First-principles data

r2SCAN meta-GGA run on Ni₂RhY₆(011) surface (Immm, no. 71), no spin finished: vacuum work function = 3.20 eV
r2SCAN meta-GGA run on C₄H₆O₃N₂ (P2₁2₁2₁, no. 19) finished: ε_inf = 2.53
r2SCAN+rVV10 run on C₄F₁₂P₂ (P-1, no. 2) finished: formation energy = -1.54 eV atom⁻¹
r2SCAN meta-GGA run on CrO₄Pr (I4₁/amd, no. 141) finished: density = 4.86 g/cm3, energy relative to competing phases = -8 meV/atom
derived from r2SCAN and from the RPA on formation and cohesion (on r2SCAN's orbitals) run on HgIn₂Te₂ (P2₁/m, no. 11) finished: absolute deviation of the functional's formation energy E_f from the RPA value = 0.056 eV atom⁻¹
r2SCAN meta-GGA run on As₄Mn₅ (Cmc2₁, no. 36) finished: V/N = 17.3 Å^3/atom
derived from diffusion Monte Carlo on cohesion (with LDA's fixed nodes) and from the RPA on formation and cohesion (on r2SCAN's orbitals) run on P4O7Se (P-1) finished: RPA underestimation of the cohesive energy = 0.20 eV atom⁻¹
HSE06 fit to orders run on 2H delafossite CrCuO₂, transition: Néel finished: Curie–Weiss temperature ΘCW from a spin-model fit to HSE06 energies of magnetic orders = -100 K [measured: CrCuO2 (R-3m): Curie-Weiss temperature = -211 K (for Cr)]
G₀W₀@HSE06 run on Cr₄FeMgO₈ (F-43m, no. 216) finished: G0W0/HSE06 lowest spin-allowed direct bandgap = 3.28 eV, energy separation between spin-up and spin-down conduction band minima from one-shot GW on HSE06 = 0.23 eV, G0W0 quasiparticle band gap with an HSE06 starting point = 3.28 eV, energy separation between spin-up and spin-down valence band maxima from one-shot GW on HSE06 = 1.76 eV
r2SCAN meta-GGA run on Ho₅Ni₁₉P₁₂ (P-62m, no. 189) finished: V/N = 12.8 Å^3/atom
r2SCAN+U run on CrO₄Pt (Cmmm, no. 65) finished: shear modulus = 100 GPa, E-modulus = 263 GPa
DFT (PBEsol) run on Mg₂TiY₂ (I4/mmm, no. 139) finished: V/N = 24.5 Å^3/atom
r2SCAN+U run on orthorhombic LaO₃Y finished: density = 6.00 g/cm3, energy relative to competing phases = 16 meV/atom
r2SCAN meta-GGA run on spinel Co₂MgO₄ finished: shear modulus = 84 GPa, E-modulus = 222 GPa
r2SCAN meta-GGA run on Cr₃GeN (P-42₁m, no. 113) finished: V/N = 12.6 Å^3/atom [measured: volume = 11.59 Å³/atom (diffraction)]
r2SCAN+rVV10 run on Y4SbTe3 (I4/mmm) finished: computed Eg = 0.00 eV
HSE06 hybrid DFT run on Se (R-3, no. 148) finished: computed Eg = 2.03 eV [measured: band gap = 1.9 eV (rhombohedral (Se6 rings))]
r2SCAN meta-GGA run on BaCd (Pm-3m, no. 221) finished: V/N = 38.3 Å^3/atom
r2SCAN meta-GGA run on BiFePd₆(112) surface (P4/mmm, no. 123) finished: vacuum work function = 4.73 eV
r2SCAN meta-GGA run on AsCuSiZr(113) surface (P4/nmm, no. 129) finished: E_surf = 1.52 J/m^2
diffusion Monte Carlo on cohesion (with LDA's fixed nodes) run on CLiNS (Pnma, no. 62) finished: E_coh (DMC) = 4.69 eV atom⁻¹
HSE06, with r2SCAN's spin-orbit correction run on ordered Mg₀.₅Hg₀.₅Te (Pmn2₁, no. 31) finished: computed cell absorber Eg = 1.17 eV
DFT (PBEsol) run on Ge₃Y (Cmcm, no. 63) finished: density = 6.36 g/cm3, energy relative to competing phases = -2 meV/atom, DOS at the Fermi level = 0.30 per eV per atom
r2SCAN meta-GGA run on O₉Sc₄Sr₃ (R3, no. 146) finished: compression modulus = 133 GPa